Simulation summary

NaCl-type barium monoselenide by r2SCAN+rVV10 => cell volume per atom 36.1 Å^3/atom [measured: volume 35.94 Å³/atom (diffraction)]
Cd3ZnGe2Te4Se2 (R3m, no. 160) by r2SCAN+rVV10 => cell volume per atom 29.0 Å^3/atom
K3Bi2ScS6 (P-3m1) by r2SCAN+rVV10 => cell volume per atom 25.4 Å^3/atom
NaSr2Nb5O10 (Pmc2_1, no. 26) by r2SCAN => cell volume per atom 12.9 Å^3/atom
NaB7N7(H2PO2) (P-1, no. 2) by r2SCAN+rVV10 => cell volume per atom 10.1 Å^3/atom
NaLi3Be2F8 (Ima2, no. 46) by r2SCAN => cell volume per atom 9.7 Å^3/atom
barium metasilicate (BaSiO3) (P-1, no. 2) by r2SCAN => cell volume per atom 16.2 Å^3/atom
YAg3Pd3O8 (R-3m, no. 166) by r2SCAN+rVV10 => cell volume per atom 15.4 Å^3/atom
YAlC (Cmcm, no. 63) by rev-vdW-DF2 => cell volume per atom 16.2 Å^3/atom
LiCaMg4Pd (Cmcm, no. 63) by PBEsol => cell volume per atom 22.0 Å^3/atom
K4Tl4Al6Si6O24ClF (P23) by r2SCAN => cell volume per atom 17.5 Å^3/atom
Sc3MgN (Pm-3m, no. 221) by r2SCAN => cell volume per atom 18.4 Å^3/atom
ZnInGaGeN4 (I-4, no. 82) by HSE06 => cell volume per atom 12.3 Å^3/atom
SrW2O6 (Pbcn, no. 60) by r2SCAN+U => cell volume per atom 13.1 Å^3/atom
Ta4MoSe10 (P-3m1) by rev-vdW-DF2 => cell volume per atom 21.4 Å^3/atom
CoSn3F3 (R3m, no. 160) by r2SCAN+rVV10 => cell volume per atom 17.3 Å^3/atom
CaGa2AlON3 (P6_3mc, no. 186) by r2SCAN => cell volume per atom 11.8 Å^3/atom
rock-salt TaC (Fm-3m) by r2SCAN+rVV10 => cell volume per atom 11.1 Å^3/atom [measured: volume 11.04 Å³/atom (diffraction)]
KSrBiTeO6 (P-1, no. 2) by r2SCAN => cell volume per atom 14.7 Å^3/atom
NiVO2 (P2_1/m, no. 11) by r2SCAN => cell volume per atom 10.8 Å^3/atom
Zn3NiTi2O9 (P3c1, no. 158) by r2SCAN => cell volume per atom 9.8 Å^3/atom
gamma-tristrontium tungstate by r2SCANh => cell volume per atom 14.2 Å^3/atom
ZnAl2SnSb4 (I-4, no. 82) by r2SCAN => cell volume per atom 30.4 Å^3/atom
Be3H2F4 (C2, no. 5) by r2SCAN+rVV10 => cell volume per atom 9.5 Å^3/atom